monoclinic GaTaTe$_4$ in P2/m was studied in PBE+D3(BJ), where its average DOS within approximately ±0.4 eV of the Fermi level equals 0.521 states/eV per atom.

YMn3Nb3Ge6 in P6mm ((0001) biaxial strain, ε_∥ = +1.6%, ε_⊥ = 0) was studied in optB86b-vdW, where its net spin moment equals 0.5 μB per atom.

Within LDA, rhombohedral AlInO$_3$ in R3c (-1.5% uniaxial strain along [11-20]) is found to have an average Poisson strain of 0.482 %.

monoclinic Li$_2$VInO$_4$ in P2/m was studied in SevenNet-0 (machine-learned potential), where its cell volume per atom equals 11 Å³/atom.

Mg3Zn2O5 in R-3m was studied in r2SCAN+D3(BJ), where its direction-averaged hole mass m$_h$ (harmonic mean) equals 1.129 m_0.

Experiment gives BaMn2Sb2 (I4/mmm) an ordered moment of 3.83 μB (tetragonal ThCr2Si2-type, single crystal, for Mn, 6 K, single-crystal neutron diffraction). Within revTPSS, tetragonal BaMn$_2$Sb$_2$ in I4/mmm is found to have a maximum atom-resolved spin moment of 3.693 Bohr magnetons.

Within PET-OMat-S (machine-learned potential), orthorhombic ordered Cd$_{0.5}$Hg$_{0.5}$Se$_{0.5}$Te$_{0.5}$ in Pmm2 is found to have a heat of formation of -0.3 eV per atom.

Within PBEsol, cubic KLaHfPbO$_6$ in F$\bar{4}$3m (remark: doubtful) is found to have an average nearest-neighbour interatomic distance of 2.226 Å.

Within PBE, AgCd2FeTe4 in Cm is found to have a heat of formation of -0.2 eV per atom.

Within PBEsol, Cd3ZnTe4 in Cmmm is found to have an average DOS within approximately ±0.2 eV of the Fermi level of 0.294 states/eV per atom.

Within r2SCAN, PbSrHf2O6 in P4/mmm (on the lattice of BaSrHf2O6) is found to have a calculated bandgap energy of 3.7 eV.

orthorhombic zinc indium selenide in Aem2 (-1.2% biaxial strain in the (001) plane) was studied in PBEsol, where its distance from selenium to the furthest atom in its first coordination sphere equals 2.650 Å and its lattice strain Δd/d$_0$ of the (001) planes equals 1.225 %.

Within non-SCC DFTB (tight binding), monoclinic silica in C2 (+0.75% biaxial strain in the (001) plane) is found to have an E$_{strained}$ − E$_{unstrained}$ of 0.716 meV/atom and an average of the two in-plane principal stresses (tension taken as positive) of 0.929 GPa.

Within MACE-MPA-0 (machine-learned potential), trigonal In$_2$GaP$_3$ in P3m1 is found to have a cell volume per atom of 25 Å³/atom.

rhombohedral ordered GaAs$_{0.4}$Sb$_{0.6}$ in R3m (-1% biaxial strain in the (0001) plane) was studied in PBEsol, where its unit-cell edge length a equals 4.161 Å, its c equals 51.62 Å, its density ρ equals 5.558 g/cc, its average nearest-neighbour interatomic distance equals 2.528 Å, its shortest Sb–neighbor distance in the first coordination shell equals 2.588 Å and its distance from antimony to the furthest atom in its first coordination sphere equals 2.654 Å.

Within PBEsol, orthorhombic ordered Ta$_{1.5}$Nb$_{0.5}$O$_5$ in Pmm2 (+1% biaxial strain in the (100) plane) is found to have a cell volume per atom of 13 Å³/atom.

Within optB88-vdW, tetragonal SiGe$_2$C in P$\bar{4}$m2 (+1% uniaxial strain along [100]) is found to have a cell volume per atom of 17 Å³/atom.

Within PBE+D4, trigonal ordered Cd$_{0.25}$Zn$_{0.75}$Te in P3m1 (+1.5% uniaxial strain along [0001]) is found to have a cell volume per atom of 30 Å³/atom.

Within HSE06, orthorhombic ordered PbZr$_{0.5}$Ti$_{0.5}$O$_3$ in Pmm2 (+1% biaxial strain in the (010) plane) (remark: doubtful: the step to a band edge, which was taken from another method's bands, may not hold here) is found to have a calculated bandgap energy of 3.6 eV.

trigonal NiZnSn$_2$ in P$\bar{3}$m1 (-0.5% biaxial strain in the (11-20) plane) was studied in PBEsol, where its cell volume per atom equals 19 Å³/atom.

orthorhombic Ga$_2$AlP$_3$ in C222 (+3% biaxial strain in the (010) plane) was studied in GFN1-xTB (tight binding), where its E$_{strained}$ − E$_{unstrained}$ equals 12.11 meV/atom and its average of the two in-plane principal stresses (tension taken as positive) equals 2.838 GPa.

Within PBE, CsNaOs4O12 in I-4m2 is found to have a calculated bandgap energy of 0.0 eV.

cubic RbCdF3 in Pm-3m (+1.5% shear strain between [001] and [110]) was studied in GW (G0W0 from PBE), where its calculated bandgap energy equals 6.1 eV.

Within PBEsol, tetragonal KLaHf$_2$O$_6$ in I$\bar{4}$2m is found to have a cell volume per atom of 14 Å³/atom.

Within PBEsol, Pb2SeTe in P4/mmm is found to have a heat of formation of -0.4 eV per atom.

Within LDA, CaSnO3 in R3m (at 16 GPa) is found to have a (V − V$_0$)/V$_0$ of -8.352 %.

monoclinic indium monoselenide in C2/m (+0.75% biaxial strain in the (010) plane) was studied in PBE+D3(BJ), where its cell volume per atom equals 26 Å³/atom.

B2 CoGa (-1.6% uniaxial strain along [111]) was studied in PBEsol, where its calculated bandgap energy equals 0.0 eV.

Within LDA, orthorhombic TaRuIrCo in Pmmm is found to have an average DOS within approximately ±0.2 eV of the Fermi level of 0.848 states/eV per atom and an average electron speed at the Fermi level of 4.010 10⁵ m/s.

ZrTiPt2Si4 in Pm was studied in MS2, where its calculated bandgap energy equals 0.0 eV.

Within PBEsol, rhombohedral NiAg in R$\bar{3}$m (at 1.5 GPa) is found to have a lowest zone-centre optic mode frequency (negative when imaginary) of 117.1 cm-1.

Experimentally, Sc2O3 (Ia-3) has a highest zone-centre phonon of 669 cm⁻¹ (powder, Raman). Within PBE, A-type scandia (remark: without LO-TO splitting) is found to have a highest Γ-point phonon frequency of 536 cm-1.